Computed values

Task: estimate the PBEsol result for orthorhombic MgSiN2 (Pna21, #33) (+1% biaxial strain in the (010) plane).
Answer: volume per atom 11 Å^3/atom

In the lab, HgTe (F-43m) shows a volume of 33.70 Å³/atom (diffraction).
Task: estimate the PBE+D4 result for cubic HgTe (F-43m, #216).
Answer: volume per atom 35 Å^3/atom

Task: estimate the rev-vdW-DF2 result for InCrBr3 (P21/c) (-1% biaxial strain in the (001) plane).
Answer: volume per atom 28 Å^3/atom

When SrTl2 (P63/mmc) is measured, the volume is 30.53 Å³/atom (diffraction).
Task: estimate the MACE-MPA-0 (machine-learned potential) result for hexagonal SrTl2 (P63/mmc, #194).
Answer: volume per atom 32 Å^3/atom